Simulation summary

orthorhombic F4 Fe1 Mg1 in Cmmm, -2.25% uniaxial strain along [001], other dimensions held; DFT (PBEsol); largest spin moment on one atom: 3.576 μB; energy relative to the unstrained cell: 3.513 meV/atom; uniaxial stress, positive in tension: -3.440 GPa
CdCl2-type cobalt dichloride, +1.6% uniaxial strain along [11-20]; B3LYP; largest spin moment on one atom: 2.645 μB [experiment: unstrained CoCl2 (R-3m): ordered moment 3 μB (for Co, neutron diffraction)]
rhombohedral Ag1 F3 Mn1 in R-3; PBE+U; largest spin moment on one atom: 4.670 μB
rhombohedral chromic chloride, -2.25% uniaxial strain along [11-20]; r2SCAN+rVV10; largest spin moment on one atom: 2.689 μB; energy relative to the unstrained cell: 2.495 meV/atom; uniaxial stress, positive in tension: -1.628 GPa [experiment: CrCl3 (R-3): ordered moment 2.86 μB (for Cr, at 5.5 K, by neutron diffraction, on a single crystal)]